Formula & Symmetry & Case & Functional & Result & measured \\
\hline
C$_{3}$N$_{3}$V$_{2}$W$_{4}$ & P3m1, trigonal & constrained to the Nb$_{2}$W$_{4}$C$_{3}$N$_{3}$ lattice & DFT (PBEsol) & second-order elastic constant C$_{33}$ 659.2 GPa; second-order elastic constant C$_{44}$ 169.6 GPa; Hill-averaged Poisson ratio 0.199; v$_{L}$ (polycrystal) 6.644 km/s; polycrystalline shear wave velocity 4.072 km/s; θ$_{D}$ from the mean sound velocity 612.3 K & - \\
Hg2BeSTe2 & I-4m2 & - & DFT (r2SCAN) & second-order elastic constant C$_{33}$ 73.39 GPa; second-order elastic constant C$_{44}$ 25.35 GPa; Hill-averaged Poisson ratio 0.330; v$_{L}$ (polycrystal) 3.349 km/s; polycrystalline shear wave velocity 1.687 km/s; θ$_{D}$ from the mean sound velocity 185.8 K & - \\
BaBiCs & P4/nmm, tetragonal & under 3 GPa pressure & hybrid DFT (HSE06) & second-order elastic constant C$_{33}$ 35.64 GPa; second-order elastic constant C$_{44}$ 2.66 GPa; Hill-averaged Poisson ratio 0.390; v$_{L}$ (polycrystal) 2.279 km/s; polycrystalline shear wave velocity 0.970 km/s; θ$_{D}$ from the mean sound velocity 90.77 K & - \\
CsNa$_{2}$SbSe$_{4}$ & I$\bar{4}$2m, tetragonal & - & DFT (PBEsol) & second-order elastic constant C$_{33}$ 20.64 GPa; second-order elastic constant C$_{44}$ 5.79 GPa; Hill-averaged Poisson ratio 0.323; v$_{L}$ (polycrystal) 2.693 km/s; polycrystalline shear wave velocity 1.377 km/s; θ$_{D}$ from the mean sound velocity 143.3 K & - \\
HfLi$_{4}$Sc$_{5}$ & P4/mmm, tetragonal & constrained to the Sc$_{5}$HfCu$_{4}$ lattice & DFT (PBEsol) & second-order elastic constant C$_{33}$ 94.23 GPa; second-order elastic constant C$_{44}$ 47.36 GPa; Hill-averaged Poisson ratio 0.321; v$_{L}$ (polycrystal) 5.338 km/s; polycrystalline shear wave velocity 2.744 km/s; θ$_{D}$ from the mean sound velocity 351.4 K & - \\
Ge$_{3}$MoZr$_{4}$ & I4/mcm, tetragonal & - & DFT (PBEsol) & second-order elastic constant C$_{33}$ 277.3 GPa; second-order elastic constant C$_{44}$ 47.68 GPa; Hill-averaged Poisson ratio 0.291; v$_{L}$ (polycrystal) 5.657 km/s; polycrystalline shear wave velocity 3.071 km/s; θ$_{D}$ from the mean sound velocity 389.3 K & - \\
AsPPb$_{2}$Rb$_{2}$ & P3m1, trigonal & - & DFT (PBEsol) & second-order elastic constant C$_{33}$ 32.86 GPa; second-order elastic constant C$_{44}$ 13.53 GPa; Hill-averaged Poisson ratio 0.257; v$_{L}$ (polycrystal) 2.705 km/s; polycrystalline shear wave velocity 1.547 km/s; θ$_{D}$ from the mean sound velocity 158.7 K & - \\
Al$_{4}$CdGa$_{2}$La & P4/mmm, tetragonal & - & DFT (PBEsol) & second-order elastic constant C$_{33}$ 136.2 GPa; second-order elastic constant C$_{44}$ 53.82 GPa; Hill-averaged Poisson ratio 0.281; v$_{L}$ (polycrystal) 4.862 km/s; polycrystalline shear wave velocity 2.683 km/s; θ$_{D}$ from the mean sound velocity 326.9 K & - \\
Ag$_{3}$Pt$_{4}$W & I4/mmm, tetragonal & - & DFT (PBEsol) & second-order elastic constant C$_{33}$ 265.2 GPa; second-order elastic constant C$_{44}$ 90.34 GPa; Hill-averaged Poisson ratio 0.339; v$_{L}$ (polycrystal) 4.217 km/s; polycrystalline shear wave velocity 2.084 km/s; θ$_{D}$ from the mean sound velocity 278.6 K & - \\
AlInPd$_{2}$Ta$_{2}$ & P$\bar{4}$m2, tetragonal & - & DFT (PBEsol) & second-order elastic constant C$_{33}$ 235.8 GPa; second-order elastic constant C$_{44}$ 78.09 GPa; Hill-averaged Poisson ratio 0.316; v$_{L}$ (polycrystal) 4.888 km/s; polycrystalline shear wave velocity 2.537 km/s; θ$_{D}$ from the mean sound velocity 318.8 K & - \\
CuV$_{7}$ & I4/mmm, tetragonal & - & DFT (PBEsol) & second-order elastic constant C$_{33}$ 274.1 GPa; second-order elastic constant C$_{44}$ 41.57 GPa; Hill-averaged Poisson ratio 0.375; v$_{L}$ (polycrystal) 6.242 km/s; polycrystalline shear wave velocity 2.794 km/s; θ$_{D}$ from the mean sound velocity 401.6 K & - \\
CuNiTi$_{4}$ & P4/mmm, tetragonal & - & DFT (PBEsol) & second-order elastic constant C$_{33}$ 173.9 GPa; second-order elastic constant C$_{44}$ 88.82 GPa; Hill-averaged Poisson ratio 0.314; v$_{L}$ (polycrystal) 6.150 km/s; polycrystalline shear wave velocity 3.203 km/s; θ$_{D}$ from the mean sound velocity 437.7 K & - \\
AsHInRb & P6$_{3}$mc, hexagonal & - & vdW-DF3-opt1 & second-order elastic constant C$_{33}$ 36.25 GPa; second-order elastic constant C$_{44}$ 20.64 GPa; Hill-averaged Poisson ratio 0.239; v$_{L}$ (polycrystal) 3.514 km/s; polycrystalline shear wave velocity 2.058 km/s; θ$_{D}$ from the mean sound velocity 230.2 K & - \\
LuNiGa5 & P4/mmm & - & hybrid DFT (HSE06) & second-order elastic constant C$_{33}$ 181.1 GPa; second-order elastic constant C$_{44}$ 30.27 GPa; Hill-averaged Poisson ratio 0.280; v$_{L}$ (polycrystal) 4.258 km/s; polycrystalline shear wave velocity 2.353 km/s; θ$_{D}$ from the mean sound velocity 304.3 K & - \\
Ga2BP2As & I-4m2 & on the lattice of Al2BP2As & DFT (r2SCAN) & second-order elastic constant C$_{33}$ 184.5 GPa; second-order elastic constant C$_{44}$ 77.53 GPa; Hill-averaged Poisson ratio 0.215; v$_{L}$ (polycrystal) 6.489 km/s; polycrystalline shear wave velocity 3.910 km/s; θ$_{D}$ from the mean sound velocity 490.5 K & - \\
As$_{2}$Ni$_{9}$Zn & P4/mmm, tetragonal & - & DFT (PBEsol) & second-order elastic constant C$_{33}$ 283.9 GPa; second-order elastic constant C$_{44}$ 106.2 GPa; Hill-averaged Poisson ratio 0.322; v$_{L}$ (polycrystal) 5.862 km/s; polycrystalline shear wave velocity 3.003 km/s; θ$_{D}$ from the mean sound velocity 450.4 K & - \\
CMn₂ & P6₃/mmc & - & HISS & second-order elastic constant C$_{33}$ 821.1 GPa; second-order elastic constant C$_{44}$ 232.9 GPa; Hill-averaged Poisson ratio 0.223; v$_{L}$ (polycrystal) 9.080 km/s; polycrystalline shear wave velocity 5.421 km/s; θ$_{D}$ from the mean sound velocity 881.2 K & - \\
B$_{4}$LaNb & P6/mmm, hexagonal & - & DFT (PBEsol) & second-order elastic constant C$_{33}$ 407.6 GPa; second-order elastic constant C$_{44}$ 203.2 GPa; Hill-averaged Poisson ratio 0.129; v$_{L}$ (polycrystal) 8.287 km/s; polycrystalline shear wave velocity 5.411 km/s; θ$_{D}$ from the mean sound velocity 795.1 K & - \\
In$_{3}$Rh$_{2}$ & P$\bar{3}$m1, trigonal & - & DFT (PBEsol) & second-order elastic constant C$_{33}$ 248.7 GPa; second-order elastic constant C$_{44}$ 39.10 GPa; Hill-averaged Poisson ratio 0.337; v$_{L}$ (polycrystal) 4.502 km/s; polycrystalline shear wave velocity 2.231 km/s; θ$_{D}$ from the mean sound velocity 280.1 K & - \\
CdO$_{2}$S$_{12}$Si$_{4}$Sr$_{4}$Zn & P$\bar{4}$, tetragonal & - & DFT (PBEsol) & second-order elastic constant C$_{33}$ 77.32 GPa; second-order elastic constant C$_{44}$ 12.27 GPa; Hill-averaged Poisson ratio 0.322; v$_{L}$ (polycrystal) 4.634 km/s; polycrystalline shear wave velocity 2.373 km/s; θ$_{D}$ from the mean sound velocity 281.1 K & - \\
IrKTe$_{2}$ & P$\bar{3}$m1, trigonal & - & DFT (PBEsol) & second-order elastic constant C$_{33}$ 59.04 GPa; second-order elastic constant C$_{44}$ 23.09 GPa; Hill-averaged Poisson ratio 0.259; v$_{L}$ (polycrystal) 3.458 km/s; polycrystalline shear wave velocity 1.971 km/s; θ$_{D}$ from the mean sound velocity 215.7 K & - \\
Nb2Ti2BiSb & I4mm & - & hybrid DFT (HSE06) & second-order elastic constant C$_{33}$ 229.7 GPa; second-order elastic constant C$_{44}$ 9.64 GPa; Hill-averaged Poisson ratio 0.398 & - \\
CdTe & R3m, rhombohedral & - & hybrid DFT (HSE06) & second-order elastic constant C$_{33}$ 68.25 GPa; second-order elastic constant C$_{44}$ 12.45 GPa; Hill-averaged Poisson ratio 0.336; v$_{L}$ (polycrystal) 3.231 km/s; polycrystalline shear wave velocity 1.607 km/s; θ$_{D}$ from the mean sound velocity 163.6 K & CdTe (F-43m): longitudinal speed of sound 3.08 km/s, Debye temperature 161 K (calorimetric, low-temperature heat capacity); CdTe (zincblende, F-43m): Poisson's ratio 0.41, transverse speed of sound 1.7 km/s (300 K) \\
hexagonal O$_{3}$Y$_{2}$ & P$\bar{3}$m1, trigonal & - & DFT (r2SCAN) & second-order elastic constant C$_{33}$ 183.3 GPa; second-order elastic constant C$_{44}$ 88.05 GPa; Hill-averaged Poisson ratio 0.347; v$_{L}$ (polycrystal) 6.308 km/s; polycrystalline shear wave velocity 3.055 km/s; θ$_{D}$ from the mean sound velocity 429.0 K & O3Y2 (Ia-3): Poisson's ratio 0.29 (Raytran commercial grade), transverse speed of sound 3.67 km/s (polycrystal, 99.99% dense, ultrasonic pulse-echo); O3Y2 (cubic, Ia-3): longitudinal speed of sound 6.66 km/s (polycrystal, 298 K, resonance), Debye temperature 465 K (single crystal) \\
Nb$_{3}$Ru$_{4}$Ti & I4/mmm, tetragonal & - & DFT (PBEsol) & second-order elastic constant C$_{33}$ 329.9 GPa; second-order elastic constant C$_{44}$ 80.63 GPa; Hill-averaged Poisson ratio 0.351; v$_{L}$ (polycrystal) 5.989 km/s; polycrystalline shear wave velocity 2.865 km/s; θ$_{D}$ from the mean sound velocity 387.7 K & - \\
AsCaO$_{6}$Sb & P312, trigonal & - & DFT (r2SCAN) & second-order elastic constant C$_{33}$ 131.9 GPa; second-order elastic constant C$_{44}$ 51.00 GPa; Hill-averaged Poisson ratio 0.275; v$_{L}$ (polycrystal) 6.482 km/s; polycrystalline shear wave velocity 3.609 km/s; θ$_{D}$ from the mean sound velocity 515.8 K & - \\
CCrGaV & P$\bar{3}$m1, trigonal & - & DFT (PBEsol) & second-order elastic constant C$_{33}$ 345.5 GPa; second-order elastic constant C$_{44}$ 157.7 GPa; Hill-averaged Poisson ratio 0.225; v$_{L}$ (polycrystal) 7.436 km/s; polycrystalline shear wave velocity 4.428 km/s; θ$_{D}$ from the mean sound velocity 653.2 K & - \\
Ni3Tl2SeS & R3m & - & DFT (PBEsol) & second-order elastic constant C$_{33}$ 115.1 GPa; second-order elastic constant C$_{44}$ 30.28 GPa; Hill-averaged Poisson ratio 0.336; v$_{L}$ (polycrystal) 3.358 km/s; polycrystalline shear wave velocity 1.669 km/s; θ$_{D}$ from the mean sound velocity 216.5 K & - \\
Ca$_{2}$MgNZn & P4/mmm, tetragonal & - & DFT (LDA) & second-order elastic constant C$_{33}$ 129.0 GPa; second-order elastic constant C$_{44}$ 47.44 GPa; Hill-averaged Poisson ratio 0.232; v$_{L}$ (polycrystal) 6.337 km/s; polycrystalline shear wave velocity 3.742 km/s; θ$_{D}$ from the mean sound velocity 460.9 K & - \\
Ag$_{2}$O$_{2}$Sr & P$\bar{3}$m1, trigonal & - & BLYP & second-order elastic constant C$_{33}$ 88.40 GPa; second-order elastic constant C$_{44}$ 30.72 GPa; Hill-averaged Poisson ratio 0.334; v$_{L}$ (polycrystal) 4.147 km/s; polycrystalline shear wave velocity 2.072 km/s; θ$_{D}$ from the mean sound velocity 267.1 K & - \\
Cl$_{6}$CsInZn & P312, trigonal & - & DFT (r2SCAN) & second-order elastic constant C$_{33}$ 22.55 GPa; second-order elastic constant C$_{44}$ 6.70 GPa; Hill-averaged Poisson ratio 0.329; v$_{L}$ (polycrystal) 3.110 km/s; polycrystalline shear wave velocity 1.571 km/s; θ$_{D}$ from the mean sound velocity 165.6 K & - \\
AsBrCa$_{3}$Cl$_{2}$ & P4/mmm, tetragonal & - & hybrid DFT (HSE06) & second-order elastic constant C$_{33}$ 93.20 GPa; second-order elastic constant C$_{44}$ 20.53 GPa; Hill-averaged Poisson ratio 0.225; v$_{L}$ (polycrystal) 5.024 km/s; polycrystalline shear wave velocity 2.994 km/s; θ$_{D}$ from the mean sound velocity 323.8 K & - \\